1. ordered Pd5SnTe1.5Se0.5 [Amm2, No. 38]: r2SCAN+D3(BJ) mean atomic volume 19.3 Å3/atom
2. Mn2NbHf [Fm-3m, No. 225]: PBEsol mean atomic volume 14.5 Å3/atom
3. BiPdGd [F-43m, No. 216]: PBEsol mean atomic volume 24.7 Å3/atom
4. Zr2N [I4_1/amd, No. 141]: r2SCAN mean atomic volume 16.4 Å3/atom
5. AlMg3 [Fmmm, No. 69]: PBEsol (remark: doubtful: it relaxed to a cell whose proportions differ from the given one's by over 8%) mean atomic volume 20.6 Å3/atom
6. C14 Cr2Nb: PBEsol mean atomic volume 13.5 Å3/atom [experimental value: Cr2Nb (Fd-3m): volume = 14.13 Å³/atom (diffraction)]
7. AuRbSeS2 [C2/c, No. 15]: r2SCAN mean atomic volume 29.2 Å3/atom
8. SnIn2Rh2 [P4/mbm, No. 127]: PBEsol mean atomic volume 18.3 Å3/atom
9. MnFe5 [P6/mmm]: PET-OMat-S (machine-learned potential) mean atomic volume 10.8 Å3/atom
10. MoW2Ta3 [Cmmm, No. 65]: PET-OMAD-S (machine-learned potential) mean atomic volume 16.5 Å3/atom
11. Ga3Bi [P63/mmc]: r2SCAN (remark: doubtful: it relaxed to a cell whose proportions differ from the given one's by over 8%) mean atomic volume 22.6 Å3/atom
12. Cu2WNbTi2 [P4mm, No. 99]: AM05 mean atomic volume 14.7 Å3/atom